Simulation summary

crystal & symmetry & case & theory & remark & result & experimental value \\
\hline
rhombohedral SrMg$_2$As$_2$O$_8$ & R$\bar{3}$, No. 148 & - & PBEsol & - & K$_0$ 68 GPa & - \\
SnGe4C7 & P3m1 & - & PBEsol & - & density of electronic states g(E) within roughly 0.4 eV on either side of the Fermi level 0.171 states/eV per atom & - \\
KLi2P & Fm-3m & - & PBEsol & - & average volume per atom 17.9 Å³ per atom & - \\
triclinic Cs$_2$Hg$_3$Ti$_2$S$_8$ & P$\bar{1}$, No. 2 & - & HSE12s & - & average volume per atom 29.7 Å³ per atom & - \\
rhombohedral CuGeSbTe & R3m, No. 160 & - & LDA & - & lowest Γ-point phonon frequency excluding acoustic modes (imaginary reported as negative) 41.22 cm⁻¹ & - \\
tetragonal ZrInSi$_2$ & P4/mmm, No. 123 & - & HSE06 & - & lowest Γ-point phonon frequency excluding acoustic modes (imaginary reported as negative) 77.38 cm⁻¹ & - \\
TiZrSnC & P63mc & on the lattice of ScZrSnC & HSE06 & - & calculated energy gap 0.00 eV & - \\
rhombohedral CsRb$_2$PF$_6$ & R3, No. 146 & - & r2SCAN & - & average volume per atom 20.7 Å³ per atom & - \\
orthorhombic LaLuO$_3$ (lanthanum lutetium oxide) & Pnma, No. 62 & uniaxial [100] strain of +2% & HSEsol & - & calculated energy gap 6.18 eV & LaLuO3 (Pnma): optical gap = 5.6 eV (at an unstated temperature, on a single crystal) \\
monoclinic SnMo$_2$S$_5$Se & Cm, No. 8 & -1% biaxial strain parallel to (001) & rVV10 & - & lowest Γ-point phonon frequency excluding acoustic modes (imaginary reported as negative) 73.57 cm⁻¹ & - \\
hexagonal LaPd$_2$Al & P6$_3$/mmc, No. 194 & - & PBEsol & without LO-TO splitting & highest Γ-point phonon frequency 287 cm⁻¹ & - \\
orthorhombic Sc$_3$Hf$_2$AlRh$_6$ & Immm, No. 71 & - & MACE-MPA-0 (machine-learned potential) & - & average volume per atom 16.5 Å³ per atom & - \\